First-principles data

crystal	symmetry	method	isotropic shear modulus [GPa]	isotropic Young's modulus [GPa]	isotropic Poisson's ratio	elastic constant C11 [GPa]	elastic constant C12 [GPa]	elastic constant C13 [GPa]	lab value
CoF2	P42/mnm	LAK	38.5	104	0.352	138	108	92.4	shear modulus = 39.22 GPa (rutile, 298 K, Hill average from single-crystal elastic constants, resonance), Poisson's ratio = 0.347 (rutile, 298 K, Hill average from single-crystal elastic constants, ultrasonic pulse)
hexagonal ReB2	-	r2SCANh	300	706	0.178	694	170	126	shear modulus = 273 GPa (hexagonal ReB2 type, 295 K, resonant ultrasound spectroscopy), Young's modulus = 642 GPa (polycrystal, 300 K, resonant ultrasound spectroscopy), Poisson's ratio = 0.21 (hexagonal ReB2 type, 295 K, resonant ultrasound spectroscopy), C11 = 674 GPa (hexagonal ReB2 type, 295 K, resonant ultrasound spectroscopy), C12 = 192 GPa (hexagonal ReB2 type, 295 K, resonant ultrasound spectroscopy), C13 = 185 GPa (295 K, resonant ultrasound spectroscopy)
zircon-type GdVO4	-	revPBE	42.9	114	0.326	187	35.8	74.0	-
chalcopyrite CuInTe2	-	rev-vdW-DF2	18.7	49.3	0.319	60.7	38.4	37.5	Young's modulus = 64 GPa (chalcopyrite, ultrasound), Poisson's ratio = 0.313
Al2W3O12	Pbcn	revPBE	39.6	99.6	0.258	100	32.7	37.1	-
filled skutterudite PrFe4P12	-	vdW-DF-cx	124	298	0.204	346	78.2	78.2	-
Ni2SiO4	Fd-3m	r2SCANh	113	291	0.291	386	155	155	shear modulus = 106 GPa (spinel, single crystal, 298 K), C11 = 366 GPa (spinel, single crystal, 298 K), C12 = 155 GPa (single crystal, 293 K, Brillouin spectroscopy); Ni2SiO4 (olivine, Pnma): Poisson's ratio = 0.29 (single crystal, 298 K, Hill average of single-crystal constants, Brillouin scattering)
SrIn2As2	P63/mmc	r2SCAN+rVV10	33.2	82.2	0.239	99.1	29.0	29.7	-